Computed values

- CeSF (space group P4/nmm): DFT (PBEsol) volume 17 Å³/atom; vs lab value: volume 18.45 Å³/atom (diffraction)
- Ru4CuAl5 (space group P4/mmm): DFT (PBEsol) volume 13 Å³/atom
- Sr₂OPo (space group P4/nmm): PET-MAD-S 1.6+D3(BJ) (machine-learned potential) volume 27 Å³/atom
- LiCd₂GaSeS₃ (space group Cm): MACE-MPA-0 (machine-learned potential) volume 24 Å³/atom
- AgGaClBr3 (space group P1): PET-OMat-S (machine-learned potential) volume 36 Å³/atom
- Ti₂Ni (space group I4/mmm): DFT (PBEsol) volume 14 Å³/atom; vs lab value: Ti2Ni (Fd-3m): volume 15.11 Å³/atom (diffraction)
- CoSeS (space group P3m1): DFT-LDA volume 15 Å³/atom
- Sc₈Mg₃ZnGa₄ (space group Pm3̄m): DFT (r2SCAN) volume 20 Å³/atom